First-principles data

Formula & Space group & Case & Functional & Remark & Result & measured \\
\hline
tetragonal titanium ruthenium oxide (Ti$_2$RuO) & P4/nmm, #129 & - & DFT-r2SCAN & - & theoretical band gap 0.00 eV & - \\
monoclinic nickel manganite (NiMn$_2$O$_4$) & Cm, #8 & - & r2SCAN+U & - & density 5.16 g/cm³; energy above competing phases 46 meV/atom & - \\
monoclinic B$_2$CoCuO$_5$ & P2$_1$/c, #14 & - & r2SCAN+U & - & theoretical least direct gap 1.44 eV & - \\
orthorhombic copper cobalt vanadium oxide (CuCoVO$_4$) & Imma, #74 & - & r2SCAN+U+rVV10 & - & net moment 0.00 μB per atom & - \\
monoclinic magnesium mercury oxide (MgHg$_3$O$_4$) & C2/m, #12 & - & r2SCAN+rVV10 & - & net moment 0.00 μB per atom & - \\
rhombohedral thallium lead nickel oxide (Tl$_3$PbNi$_4$O$_{14}$) & R$\bar{3}$m, #166 & - & DFT-r2SCAN & the magnetic order is undecided & net moment 0.05 μB per atom & - \\
monoclinic platinum gold molybdenum oxide (PtAu$_2$MoO$_6$) & P2/c, #13 & - & DFT-r2SCAN & - & net moment 0.00 μB per atom & - \\
monoclinic copper scandium oxide (CuSc$_3$O$_6$) & C2/m, #12 & - & DFT-r2SCAN & - & density 4.29 g/cm³; energy above competing phases 45 meV/atom; cohesive energy 6.31 eV/atom & - \\
monoclinic potassium nickel oxide (K$_2$NiO$_3$) & C2/c, #15 & - & DFT-r2SCAN & - & centre of the filled O p states -2.52 eV & - \\
tetragonal germanium disulphide (GeS$_2$) & P4$_2$/nmc, #137 & - & DFT-r2SCAN & - & density 3.25 g/cm³; energy above competing phases 40 meV/atom; cohesive energy 3.62 eV/atom & GeS2 (phase not stated): density 2.94 g/cm³ (287 K), cohesive energy 3.63 eV per atom (heats of formation) \\
B & Pnnm & - & DFT-r2SCAN & - & volume 7.0 Å³ per atom & B (R-3m): volume 7.32 Å³/atom (diffraction) \\
Li2CoO2 & Ibca & ion: Li, by: vacancy, directions: 1 & a search for hops corrected in HSE06 (with a learned potential, which alone relaxed some or all structures) & - & migration barrier for Li by vacancies along the easiest path, by HSE06 0.41 eV & - \\
orthorhombic zirconium titanium oxide (Zr$_2$TiO$_6$) & Fddd, #70 & - & DFT-r2SCAN & - & theoretical band gap 3.34 eV & - \\
trigonal GeNiO$_5$Pt & P$\bar{3}$, #147 & - & r2SCAN+U & the magnetic order is undecided & largest atomic moment 1.69 μB; magnetisation 0.10 T; lead of parallel spins over the best other order -1 meV per magnetic atom & - \\
rhombohedral Hf$_7$Mg$_3$N$_{14}$Na$_3$Ta & R3, #146 & - & DFT-r2SCAN & - & shear modulus 143 GPa; Young's modulus 342 GPa & - \\
triclinic nickel chromium niobium oxide (Ni$_3$Cr$_4$NbO$_{12}$) & P1, #1 & - & r2SCAN+U & - & theoretical least direct gap 0.66 eV & - \\
triclinic titanium niobium oxide (TiNb$_2$O$_4$) & P$\bar{1}$, #2 & - & r2SCAN+U & - & largest atomic moment 0.65 μB; magnetisation 0.00 T; size of the spin polarisation at Fermi level 0.00 %; lead of parallel spins over the best other order -10 meV per magnetic atom & - \\
FeAuTe2 & I-42d & - & r2SCAN+rVV10 & the magnetic order is undecided & largest atomic moment 3.35 μB; magnetisation 0.00 T & - \\
rhombohedral magnesium technetium oxide (MgTcO$_3$) & R3c, #161 & (11$\bar{2}$0) surface & DFT-r2SCAN & - & surface energy 1.78 J/m² & - \\
InZrSbO6 & P2 & - & r2SCAN+rVV10 & - & energy of formation -2.42 eV per atom & - \\
hexagonal Ta-Co compound TaCo$_3$ & P6$_3$/mmc, #194 & - & DFT-r2SCAN & - & bulk modulus 213 GPa & - \\
cubic radium germanide (Ra$_2$Ge) & Fm$\bar{3}$m, #225 & - & DFT-r2SCAN & - & bulk modulus 20 GPa & - \\
monoclinic CrCuLiMgO$_4$ & P2/m, #10 & transition: Curie & HSE06 fit to orders & - & Curie-Weiss temperature by the fit to orders in HSE06 -144 K & - \\
hexagonal U-Co-Ir compound U$_2$CoIr$_3$ & P6$_3$/mmc, #194 & - & DFT-r2SCAN & - & density 17.91 g/cm³; energy above competing phases 17 meV/atom; cohesive energy 6.72 eV/atom; states at Fermi level 0.81 per eV per atom & - \\